At the r2SCAN level, a (102)-oriented surface of ZnBe3Te4 (zinc beryllium telluride) [C2] shows a surface energy per unit area of 0.40 J/m2.
According to r2SCAN, a (01-18)-oriented surface of Rb2YScS4 (rubidium yttrium scandium sulfide) [R-3m] has a surface energy per unit area of 0.34 J/m2.
According to HSE06, TeSeO4 [Pnma] has a V/N of 16.6 Å³ per atom. In the lab, TeSeO4 (P1) shows a volume of 15.14 Å³/atom (diffraction).
At the HSE06+D3 level, 2H-SnS2 shows a calculated min. direct gap of 2.84 eV, a bandgap calculated with spin–orbit coupling (SOC) of 2.19 eV, a calculated density of 4.65 g cm⁻³ and a signed distance to the hull of all other phases (positive above) of -81 meV per atom. As measured, it has a smallest direct gap of 2.88 eV (CdI2 type, single crystal, forbidden direct transitions, optical absorption), a band gap of 2.2 eV (n-type) and a density of 4.5 g/cm³ (berndtite, synthetic).
According to r2SCAN, GeRe2O6 [P42/mnm] has a formation energy of -1.63 eV atom⁻¹.
According to r²SCAN+rVV10, GeSiB5 (011) [C2/m] has a surface energy per unit area of 2.67 J/m2.
According to r²SCAN+rVV10, a (311)-oriented surface of AgBiSe2 (silver bismuth selenide) [Fd-3m] has a surface energy per unit area of 0.64 J/m2.
According to HSE06+D3, Cu2GeSiHI3 [P3m1] has a calculated energy gap of 1.36 eV.
At the rev-vdW-DF2 level, Ge2Br [P-3m1] shows a V/N of 28.0 Å³ per atom.
According to MPB, on r²SCAN+rVV10 with the gap of HSE06, Ga3Mo4Se10S [P321] has a smallest centre-to-centre separation of a waveguide pair at λ = 1550 nm of 1008 nm.
At the PBEsol level, a (11-20)-oriented surface of V2Be3Zn intermetallic [P63/mmc] shows a surface energy per unit area of 2.84 J/m2.
At the r2SCAN level, Mg2AlF7 (magnesium aluminum fluoride) [C2/m] shows a B0 of 59 GPa.
At the MPB, on r²SCAN with the gap of HSE06 level, BeGaAlO4 (beryllium gallium aluminum oxide) [Pnma] shows a shortest anomalous-dispersion wavelength λ_min of a waveguide of 526 nm.
At the HSE06 level, Li12B2P3O4(PO4)3 [P21] shows a calculated min. direct gap of 2.60 eV.
According to r²SCAN+D4, (BF3)(CF4)2(SeF4) [P1] has a formation energy of -2.15 eV atom⁻¹.
At the Meep, on r²SCAN level, YZnGa [P63mc] (gap: HSE06, wavelength: 365, period: 100, width: 30, height: 150) shows a wire-grid polarizer extinction ratio at 365 nm of 28.4 dB and a wire-grid polarizer transmittance at 365 nm of 65 %.
At the r2SCAN level, Y5Ge2O12 [C2/m] shows a V/N of 12.7 Å³ per atom.
According to r²SCAN, from the optical spectrum, CaTh3P3 [Pm-3m] has an intraband plasma frequency of 3.57 eV.
According to PBEsol, Sc3B3N [P-3m1] has a net magnetization of 0.00 μB per atom.
According to HSE06, HgCdGeS4 [I-4] has a calculated min. direct gap of 2.40 eV.
At the r²SCAN+rVV10 level, a (111)-oriented surface of In4Bi3 intermetallic [I-43d] shows a surface energy per unit area of 0.53 J/m2.
At the r2SCAN level, Al2SiTe (110) [I-42d] shows a surface energy per unit area of 0.73 J/m2.
According to HSE06, Ca3Zr2Ta2O12 (calcium zirconium tantalum oxide) [P-1] has a calculated energy gap of 4.77 eV.
According to r²SCAN+rVV10, ordered In0.2Al0.8N [P21] has a shear modulus μ of 113 GPa and a tensile modulus of 285 GPa.